First-principles data

tetragonal Ni4Ga4Sn in P4/nmm was studied in r2SCAN meta-GGA, where its mean atomic volume equals 13.5 Å³/atom. Within r2SCAN+rVV10, the monoclinic Sn2GeO6(001) surface in P2_1/c is found to have a surface energy σ of 1.71 J m⁻². Within r2SCAN+rVV10, the (11-1) surface of PtTe4 in C2/m is found to have a surface energy σ of 0.38 J m⁻². monoclinic K2Zn3O4 in C2/c was studied in r2SCAN meta-GGA, where its bulk elastic modulus equals 60 GPa. Within r2SCAN+rVV10, monoclinic Sr2AuO3 in C2/m is found to have an E_compound − E_competing phases of 74 meV/atom. Within r2SCAN meta-GGA, hexagonal ScRhTe in P6_3mc is found to have a mean atomic volume of 20.5 Å³/atom. orthorhombic Mg2Sc2Zr6C3N7 in Cmmm was studied in r2SCAN meta-GGA, where its bulk elastic modulus equals 224 GPa. Within r2SCAN+rVV10, CuNbMo2Se6 in Pm is found to have a bulk elastic modulus of 72 GPa. Co2AlSb in I4/mmm was studied in r2SCAN meta-GGA, where its mean atomic volume equals 16.8 Å³/atom. Within r2SCAN+rVV10, rhombohedral tetraarsenic trisulfide in R3m is found to have an enthalpy of formation of -0.12 eV/atom. Within r2SCAN meta-GGA, the cubic ScTiAl4(100) surface in F-43m is found to have a surface energy σ of 1.56 J m⁻². Ta2NiRhBe2 in Cmcm was studied in r2SCAN meta-GGA, where its enthalpy of formation equals -0.36 eV/atom. Within r2SCAN meta-GGA, tetragonal KIr2Ge2 in I4/mmm is found to have a D_calc of 9.55 g/cm³, an E_compound − E_competing phases of 4 meV/atom, an E_coh of 4.93 eV/atom and a Fermi-level density of states of 0.40 per eV per atom. NaLi5O3 in P4/nmm was studied in r2SCAN meta-GGA, where its bulk elastic modulus equals 81 GPa. triclinic Be11Al2Si11P24 in P1 was studied in LAK, where its D_calc equals 2.42 g/cm³ and its E_compound − E_competing phases equals 26 meV/atom. Within r2SCAN meta-GGA, the β-molybdenum digermanide(001) surface (slab: large) is found to have a H adsorption energy (r2SCAN) of -0.03 eV, a S adsorption energy (r2SCAN) of -1.07 eV and an E_ads(H) − E_ads(S) (r2SCAN) of 1.04 eV. Ca3(PO4)2 in P21/c was studied in HSE06 hybrid DFT, where its calculated Eg equals 6.90 eV. Within r2SCAN meta-GGA, KO2 in Immm is found to have a D_calc of 2.34 g/cm³, an E_compound − E_competing phases of -63 meV/atom and an E_coh of 3.12 eV/atom. As measured, KO2 (tetragonal, I4/mmm) has a density of 2.14 g/cm³ (298 K). monoclinic Lu6PtGe2Si7 in Pm was studied in r2SCAN meta-GGA, where its D_calc equals 8.56 g/cm³, its E_compound − E_competing phases equals 51 meV/atom, its E_coh equals 5.26 eV/atom and its Fermi-level density of states equals 0.25 per eV per atom. monoclinic Li59RhNb12O60 in P2/m was studied in HSE06 hybrid DFT, where its bandgap calculated with spin–orbit coupling (SOC) equals 2.85 eV. Within r2SCAN meta-GGA, tetragonal BiInSn6Te8 in P4/mmm is found to have a net magnetic moment μ of 0.00 Bohr magnetons per atom. Within r2SCAN meta-GGA, NbRu3Ga4 in Im-3m is found to have a shear modulus G of 59 GPa and a tensile modulus of 160 GPa. Within r2SCAN meta-GGA, ZrTiNb2N5 in Cm is found to have a bulk elastic modulus of 238 GPa. Within r2SCAN meta-GGA, MgZn3O4 in Pmn21 is found to have a D_calc of 5.00 g/cm³, an E_compound − E_competing phases of 24 meV/atom and an E_coh of 4.13 eV/atom. Within r2SCAN+rVV10, trigonal Y3Be2B4 in P-3m1 (remark: the magnetic order is undecided) is found to have a largest local moment of 0.09 μ_B, a Js of 0.05 T and an absolute value of the spin polarization at EF of 9 %. the hexagonal In3W2Se7(10-13) surface in P-6 was studied in r2SCAN+rVV10 (remark: perhaps lowered by a distortion), where its surface energy σ equals 0.73 J m⁻². The (001) surface of Cs2AuF in Pnma was studied in r2SCAN+rVV10, where its ionization potential (IP) equals 4.15 eV. A neutral Al vacancy in MnAlSi in I4mm (Al-rich) was studied in r2SCAN meta-GGA, where its formation energy equals 3.04 eV. Within r2SCAN meta-GGA, the orthorhombic Sc2NiGe6(130) surface in Cmmm (no spin) is found to have a surface energy σ of 1.05 J m⁻². tetragonal K2AgSbS4 in I-4 was studied in r2SCAN+rVV10, where its mean atomic volume equals 27.6 Å³/atom. When K2AgSbS4 (Pnn2) is measured, the volume is 27.04 Å³/atom (diffraction). Sr7Cu16ZnO24 in Pm was studied in r2SCAN+U, where its D_calc equals 5.52 g/cm³ and its E_compound − E_competing phases equals 53 meV/atom. Within the study of doping limits (r2SCAN+rVV10, against HSE06's band edges), InGa2Te3 in C2/m is found to have a p-type pinning energy relative to the VBM of -0.65 eV.